compound & symmetry & system & theory & remark & result & expt. \\
\hline
Sc₄CO₃ & No. 166 & (011̄8)-oriented surface & DFT-r2SCAN & - & work function 2.42 eV & - \\
zinc diarsenide & No. 98 & - & DFT-HSE06 & - & computed band-gap energy 1.01 eV & ZnAs2 (P21/c): band gap 0.98 eV (300 K, exciton line in transmission plus binding energy) \\
HgAsP & No. 92 & temperature: 600, bands: hse06, carriers: holes, doping: 19 & r2SCAN's bands fitted to HSE06's (with spin-orbit coupling) & - & HSE06+SOC band gap of the bands used 1.02 eV & - \\
YIr2O6 & P-31m & - & DFT-r2SCAN & - & mass density 8.43 g cm⁻³; decomposition energy ΔEd (compound minus competing phases) 70 meV atom⁻¹; E_coh 5.59 eV atom⁻¹ & - \\
SnRu₄Sc₃ & No. 146 & - & DFT-r2SCAN & - & magnetization M 0.00 Bohr magnetons per atom & - \\
Cu₂SiO₃ & No. 36 & - & phonons at Γ and the response to a field (r2SCAN) & - & εs (AMSET input) 7.7; ħω_po 50 meV & - \\
TiCu₂Na₄GeO₈ & No. 2 & - & r2SCAN+U & - & atomic volume 10.4 A^3/atom & - \\
Si₅C₂N₄ & No. 185 & (101̄0)-oriented surface & DFT-r2SCAN & - & ionization potential 6.59 eV & - \\
Zr₃Ca₂C₂O₃ & No. 166 & - & DFT-r2SCAN & - & magnetization M 0.00 Bohr magnetons per atom & - \\
Cu₂Mg₂Ca₃As₄ & No. 164 & - & DFT-r2SCAN & - & magnetization M 0.00 Bohr magnetons per atom & - \\
InCrS3 & R3c & - & DFT-r2SCAN & - & mass density 4.48 g cm⁻³; decomposition energy ΔEd (compound minus competing phases) 57 meV atom⁻¹; E_coh 3.79 eV atom⁻¹ & - \\
InAlSe3 & Cmc21 & - & rev-vdW-DF2 & - & mass density 4.84 g cm⁻³; decomposition energy ΔEd (compound minus competing phases) 13 meV atom⁻¹ & - \\
In₄Nb & No. 229 & - & a learned potential, on a structure that the potential relaxed and DFT didn't & - & MLIP-relaxed volume (no DFT relaxation) 27.01 A^3/atom; formation energy from a machine-learning potential on its own relaxed structure without DFT relaxation 0.062 eV atom⁻¹; ML-potential decomposition energy (negative if stable, structure relaxed by the potential and not by DFT) 150 meV atom⁻¹ & - \\
phenakite (beryllium silicate) & - & temperature: 300, grain: 1000 & DFT-r2SCAN & - & LTC in the direction of easiest heat flow at 300 K from the phonon Boltzmann equation at the r2SCAN level 80.95 W/m·K; direction-averaged phonon thermal conductivity of the isotopically pure crystal at 300 K from the Boltzmann transport equation with r2SCAN 60.98 W/m·K; τ_4ph⁻¹/τ_tot⁻¹ for heat-carrying modes (r2SCAN-BTE, T = 300 K) 2.7 %; Λ50 at 300 K (phonon BTE, r2SCAN) 167.6 nm; phononic thermal conductivity κph parallel to the crystallographic a axis at 300 K from the BTE at the r2SCAN level 50.23 W/m·K; κL along b at 300 K (r2SCAN, phonon BTE) 50.23 W/m·K & - \\
WTe₂O₇ & No. 31 & - & r2SCAN+D4 & - & magnetization M 0.00 Bohr magnetons per atom & - \\
Y₄P₂S & No. 166 & - & DFT-r2SCAN & - & modulus of rigidity (G) 39 GPa; Young modulus 99 GPa & - \\
alpha-lithium aluminate & - & - & DFT-r2SCAN & - & mass density 3.43 g cm⁻³; decomposition energy ΔEd (compound minus competing phases) -86 meV atom⁻¹; E_coh 5.68 eV atom⁻¹ & density 3.41 g/cm³ (α) \\
ScSiTe3 & R-3 & temperature: 900, bands: hse06, carriers: electrons, doping: 19 & perturbation theory (r2SCAN) & - & AMSET input high-frequency relative permittivity 9.4 & - \\
PrB4 & P4/mbm & - & DFT-r2SCAN & - & twice the first moment of the Eliashberg function α²F(ω) in r2SCAN 622 meV²; ω_log (r2SCAN) 38.8 meV & - \\
TaPtAl & F-43m & - & DFT-HSE06 & - & atomic volume 18.2 A^3/atom & - \\
NbRhGe & P-62m & (21-31) surface & r2SCAN+rVV10 & - & surface energy per unit area 2.32 J/m² & - \\
In₃GeO₆ & No. 206 & (211)-oriented surface & r2SCAN+rVV10 & perhaps lowered by a distortion & surface energy per unit area 0.74 J/m² & - \\
LiGaGeSi2As2 & R3m & temperature: 300, mass of: Li, mass: 23.0 & Boltzmann equation in PET-MAD, on a structure that the potential relaxed and DFT didn't, with Li's mass set to 23 & - & coherence fraction κC/κL at 300 K (MLIP, BTE, one element's mass changed) 2.37 %; 4ph share of the total scattering rate of heat-carrying phonons at 300 K (phonon BTE with an ML potential, mass substitution on one element) 10.9 %; mean free path above which phonons carry half of the heat at 300 K (Boltzmann transport equation, machine-learned potential, altered mass for one element) 68.1 nm; lattice thermal conductivity along the a axis at 300 K from the Boltzmann transport equation using a machine learning interatomic potential, with the mass of one element altered 15.15 W/m·K; κL along b at 300 K (BTE, MLIP, one element's mass modified) 15.15 W/m·K; MLIP-based κph parallel to c at 300 K from the Peierls–Boltzmann equation, with one element assigned a different atomic mass 4.42 W/m·K & - \\
Li2TaNbO6 & R3 & - & DFT-HSE06 & - & computed lowest direct bandgap 5.22 eV; mass density 6.06 g cm⁻³; decomposition energy ΔEd (compound minus competing phases) 2 meV atom⁻¹ & - \\
AlSeBr & No. 160 & - & r2SCAN+rVV10 & - & atomic volume 27.2 A^3/atom & - \\
pyrite-type RuS2 & Pa-3 & temperature: 300 & Boltzmann equation in r2SCAN & - & average lattice thermal conductivity at 300 K (r2SCAN) 29.2 W/m·K; smallest eigenvalue of the κL tensor at 300 K (r2SCAN-BTE) 29.22 W/m·K; ratio of maximum to minimum directional lattice thermal conductivity at 300 K from the Boltzmann transport equation with the r2SCAN functional 1.00; r2SCAN BTE mode-averaged phonon linewidth normalized by frequency at 300 K 0.30 %; coherence fraction κC/(κP + κC) at 300 K from r2SCAN BTE calculations 1.00 % & thermal conductivity 20 W/(m K) (polycrystal, 300 K) \\
Al₄Pt₃Si₄ & No. 72 & (130)-oriented surface & DFT-r2SCAN & - & surface energy per unit area 1.06 J/m² & - \\
WZrO₄ & No. 12 & - & r2SCAN+U & - & modulus of rigidity (G) 93.3 GPa; Young modulus 247 GPa & - \\
RhIr3S6 & P-1 & temperature: 300 & Boltzmann equation in PET-MAD, on a structure that the potential relaxed and DFT didn't & - & mean phonon thermal conductivity κph at 300 K from the Peierls-Boltzmann equation with a learned interatomic potential 23.55 W/m·K; lattice contribution to the thermal conductivity at 300 K, maximum over all directions (Boltzmann transport, machine-learnt potential) 28.01 W/m·K; min. principal κL (300 K, BTE, MLIP) 19.75 W/m·K; ratio of κL along the most conductive direction to that along the least conductive at 300 K (Boltzmann transport, ML interatomic potential) 1.42; mean lattice contribution to the thermal conductivity at 300 K with all elements monoisotopic (Boltzmann equation, machine-learnt potential) 23.81 W/m·K; mean ratio of phonon linewidth to phonon frequency at 300 K from the Boltzmann equation with MLIP force constants 0.36 % & - \\
W₂VB₆ & No. 166 & - & DFT-r2SCAN & - & mass density 10.29 g cm⁻³; decomposition energy ΔEd (compound minus competing phases) 15 meV atom⁻¹; E_coh 6.91 eV atom⁻¹; electronic DOS g(EF) 0.32 per eV per atom & - \\
Li₃Na₄Se & No. 129 & - & DFT-r2SCAN & - & mass density 1.36 g cm⁻³; decomposition energy ΔEd (compound minus competing phases) 64 meV atom⁻¹; E_coh 1.92 eV atom⁻¹; electronic DOS g(EF) 0.26 per eV per atom & - \\
BiSrLi & No. 62 & - & DFT-r2SCAN & - & magnetization M 0.00 Bohr magnetons per atom & - \\